formula; space group; system; method; remark; result; measured
ordered Zr0.5Ti0.5O2; P2_12_12; -; HSE03; -; calculated VBM–CBM gap 4.0 eV; Zr0.5Ti0.5O2 (alloy, Pbcn): band gap 3.65 eV (diffuse reflectance at room temperature)
La2CoNiTe6; R-3; -; DFT (PBE); -; "volumetric mass density 7.314 g/cc; average nearest-neighbor distance ⟨d_NN⟩ 2.784 Å; lattice constant a 7.938 Å; c-axis lattice parameter 14.49 Å; mean bond length between the Te site and its 2 nearest neighbours 2.691 Å"; -
Ti7CN6; R-3m; uniaxial [1-100] strain of -2.4%; DFT (PBEsol); -; V/N 9 Å³/atom; -
WMo3Se2Te6; Imm2; -; DFT-LDA; -; calculated minimum direct band gap 0.722 eV; -
tin difluoride; P4_12_12; uniaxial [100] strain of +0.8%; DFT-LDA; -; calculated minimum direct band gap 3.739 eV; -
CuPt-ordered In0.5Ga0.5P; R3m; ε_biax = -2.4% in the (10-10) plane; PBE+D3; -; calculated minimum direct band gap 0.525 eV; unstrained In0.5Ga0.5P (CuPt-ordered, R3m): band gap 1.8 eV (298 K, spontaneously ordered sample, approximate value)
ordered AlP0.5Sb0.5; P-4m2; uniaxial [100] strain of -2.4%; rev-vdW-DF2; -; "elastic strain energy 4.770 meV/atom; uniaxial tensile stress (negative in compression) -2.546 GPa"; -
orthorhombic TBCCO-2201; Cmce; biaxially strained by -2.4% in the (001) plane, cell otherwise fixed; DFT (PBE); doubtful; average in-plane stress (σ_xx + σ_yy)/2 (tensile > 0) -4.563 GPa; -
Cd2Sc2InGaO8; C2/m; ε_biax = -2% in the (010) plane; HSEsol; -; calculated VBM–CBM gap 3.2 eV; -
LaEuP2O8; I-4m2; +1% biaxial strain in the (110) plane; DFT (PBEsol); -; "DOS near E_F (about ±0.4 eV) 0.718 states/eV per atom; spin polarization around the Fermi energy 92.97 %; largest atomic spin magnetic moment 6.033 Bohr magnetons; elastic strain energy 1.049 meV/atom; average in-plane stress (σ_xx + σ_yy)/2 (tensile > 0) 1.411 GPa"; -
TiTaAl6; Cmmm; -; PW91; doubtful: it includes the strain energy of another functional's geometry; formation energy per atom -0.4 eV/atom; -
Na2TaNbO6; P4/m; -; DFT (PBE); -; "Hill-averaged shear modulus G_H 106.9 GPa; Young's modulus (Voigt–Reuss–Hill average) 253.5 GPa; C11 221.5 GPa; C12 67.71 GPa; C13 61.31 GPa"; -
RbRu2Ge2; Fddd; ε_biax = +2% in the (100) plane; PET-MAD-S 1.6 (machine-learned potential); -; "elastic strain energy 7.099 meV/atom; average in-plane stress (σ_xx + σ_yy)/2 (tensile > 0) 2.621 GPa"; -
α-aluminium trifluoride; -; ε_biax = +3% in the (0001) plane; GW (G₀W₀@PBEsol); -; calculated minimum direct band gap 12.24 eV; unstrained AlF3 (R-3c): band gap 11.0 eV (approximate value)
hexagonal perovskite rubidium nickel trichloride; -; uniaxial [0001] strain of +2%; r2SCAN meta-GGA; -; ⟨ε_⊥⟩ -0.299 %; -
CdPb3Te4; Pm-3m; ε_biax = +1.6% in the (001) plane; DFT (PBEsol); -; calculated VBM–CBM gap 0.0 eV; -
In2GaAlS6; P-6m2; -; DFT (PBE); -; minimum optical phonon frequency ω_min at the Γ point (imaginary modes negative) -102.1 cm⁻¹; -
anhydrite (anhydrous calcium sulfate); Cmcm; uniaxial [100] strain of -1.6%; HSE06@PBE; -; calculated VBM–CBM gap 8.2 eV; -
MnFePt2Ni4; C2/m; -; RPBE; -; calculated VBM–CBM gap 0.0 eV; -
NbWAl6; P4/mmm; -; DFT (PBEsol); without LO-TO splitting; highest phonon wavenumber at q = 0 (without LO–TO splitting) 371 cm⁻¹; -
CsSr2AsI2; P-6m2; -; PET-MAD-S 1.6 (machine-learned potential); -; "C44 14.29 GPa; ν (Hill average) 0.333; polycrystalline P-wave velocity 2.717 km s⁻¹; aggregate shear-wave velocity V_S 1.359 km s⁻¹; elastic Debye temperature θ_D 131.8 K"; -
NbAu; P4/nmm; -; MACE-MPA-0 (machine-learned potential); -; "Hill-averaged shear modulus G_H 35.17 GPa; Young's modulus (Voigt–Reuss–Hill average) 97.35 GPa; C11 190.1 GPa; C12 138.6 GPa; C13 126.7 GPa; C33 137.9 GPa"; -
ordered Hf0.25Zr0.75Si; Pm; shear strain of +3.6% between the [100] and [010] directions; DFT (PBEsol); -; "average nearest-neighbor distance ⟨d_NN⟩ 2.553 Å; shortest Zr–neighbor distance in the first coordination shell 2.690 Å; first-shell Zr bond distance (max.) 2.901 Å"; -
ordered Sn0.5Ge0.5Te; P4/mmm; biaxially strained by +2% in the (100) plane, cell otherwise fixed; DFT (PBE); -; "elastic strain energy 7.858 meV/atom; average in-plane stress (σ_xx + σ_yy)/2 (tensile > 0) 1.948 GPa"; -
Al4SbAs3; P-43m; +0.75% biaxial strain in the (001) plane; DFT (PBEsol); without LO-TO splitting; highest phonon wavenumber at q = 0 (without LO–TO splitting) 379 cm⁻¹; -
ordered ZnS0.5Te0.5; P3m1; -; DFT (PBEsol); without LO-TO splitting; highest phonon wavenumber at q = 0 (without LO–TO splitting) 298 cm⁻¹; -
W3MoSe8; Pmm2; -1.5% uniaxial strain along [010]; HSE06@PBE; -; calculated VBM–CBM gap 1.1 eV; -
Ga2AlP2As; P3m1; -; DFT (PBEsol); -; electron effective mass m* 0.15 m0; -
alpha-anhydrous magnesium chloride; R-3m; -; PBE+D3(BJ); -; V/N 22 Å³/atom; volume 21.88 Å³/atom (diffraction)
CdZnSeTe; R3m; +1.5% uniaxial strain along [1-100]; DFT-LDA; without LO-TO splitting; highest phonon wavenumber at q = 0 (without LO–TO splitting) 217 cm⁻¹; -
ordered Ge0.3Si0.7; R3m; -; r2SCAN meta-GGA; -; V/N 21 Å³/atom; -
Fe5Co2MnNi2; P4/mmm; -; DFT (PBE); -; "DOS near E_F (about ±0.2 eV) 1.121 states/eV per atom; spin polarization around the Fermi energy -42.83 %; largest atomic spin magnetic moment 2.774 Bohr magnetons"; -